First-principles data

crystal; space group; case; expt.; method; remark; highest Γ-point phonon frequency [cm-1]
alpha-MoSi2; I4/mmm; at 12 GPa; MoSi2 (I4/mmm) at ambient pressure: highest zone-centre phonon 440 cm⁻¹ (Raman scattering); LDA; without LO-TO splitting; 474
CHfNZr; P4/mmm; at 4.5 GPa; -; PBEsol; without LO-TO splitting; 563
Ba3HfSn2O9; P4/mmm; -; -; MACE-MPA-0 (machine-learned potential); without LO-TO splitting; 667
CdZnSSe; P3m1; at 4 GPa; -; Stillinger-Weber (force field); without LO-TO splitting; 447